Tl2NiSnTe4 (space group No. 121) was studied in PET-OMat-S (machine-learned potential) (remark: doubtful: it relaxed to a cell whose proportions differ from the given one's by over 8%), where its V/N equals 32.5 Å³/atom.
Within PBEsol, TiNiGeSi (space group No. 6) (+2% uniaxial strain along [100]) is found to have a D(E) averaged from about 0.2 eV below to about 0.2 eV above E_F of 0.582 states/eV per atom, a strain energy E_s of 2.664 meV per atom and a uniaxial stress σ (positive in tension) of 3.305 GPa.
A sheet of WSSe (-2.4% biaxial strain in its plane) was studied in PBEsol, where its average nearest-neighbor distance ⟨d_NN⟩ equals 2.430 Å, its height difference Δz between the highest and lowest atoms equals 3.303 Å, its minimum distance from Se to its nearest neighbors equals 2.509 Å and its distance from selenium to the furthest atom in its first coordination sphere equals 2.509 Å.
Au (space group Fm-3m) was studied in PBEsol, where its D(E) averaged from about 0.2 eV below to about 0.2 eV above E_F equals 0.283 states/eV per atom, its mean carrier speed at the Fermi energy equals 13.36 10⁵ m/s, its Hill-averaged shear modulus G_H equals 24.13 GPa, its modulus of elasticity (Hill average) equals 69.25 GPa, its stiffness matrix element C11 equals 195.1 GPa and its stiffness matrix element C12 equals 168.3 GPa. In the lab, Au (Fm-3m) shows a shear modulus of 27 GPa (polycrystal, pure, annealed), a Young's modulus of 78 GPa (isotropic), a C11 of 186 GPa (fcc) and a C12 of 157 GPa (fcc).
Within HSEsol, Cd6SeTe5 (space group No. 8) (on the lattice of Hg6SeTe5) is found to have a theoretical E_g^dir of 1.294 eV.
Within PBE, SbGaAs2 (space group No. 8) is found to have a D(E) averaged from about 0.4 eV below to about 0.4 eV above E_F of 0.278 states/eV per atom.
CaCu2P2 (space group No. 139) (on the lattice of CaPd2P2) was studied in r2SCAN, where its D(E) averaged from about 0.2 eV below to about 0.2 eV above E_F equals 0.215 states/eV per atom.
Fe2Au3Ni3 (space group P-4m2) was studied in EAM (force field), where its V/N equals 13.4 Å³/atom.
Ca2ZrHfO6 (space group No. 160) was studied in PBE, where its theoretical E_g^dir equals 3.734 eV.
AgCuAs2S2 (space group No. 31) was studied in PBE+D3, where its V/N equals 21.2 Å³/atom.
Within MACE-MPA-0 (machine-learned potential), NbMoC (space group P4/nmm) is found to have a softest optical mode frequency at q = 0 (negative if unstable) of 125.9 cm^-1.
Within PET-OMat-S (machine-learned potential), zirconium(III) nitride (space group No. 194) (started as P-3m1) is found to have an E_form of -1.77 eV atom⁻¹. When ZrN (rock-salt, Fm-3m) is measured, the formation enthalpy is -88 kcal/mol, or -1.91 eV/atom (298 K).
Within PBE+SOC, nickel monosilicide (space group No. 216) (at 12 GPa) is found to have a V/N of 15.5 Å³/atom. In the lab, NiSi (Pnma) at ambient pressure shows a volume of 12.09 Å³/atom (diffraction).
Within PBE+D3(BJ), Mg4H2O5 (space group P-3m1) (+0.5% uniaxial strain along [1-100]) is found to have a theoretical E_gap of 4.40 eV.
Within HSE06, K2CuCl4 (space group P4/mmm) (remark: not the ground state) is found to have a highest spin moment of any atom of 0.592 μ_B.
Fe6Co5Ni (space group No. 47) (-1.6% uniaxial strain along [010]) was studied in MACE-MPA-0 (machine-learned potential), where its V/N equals 11.6 Å³/atom.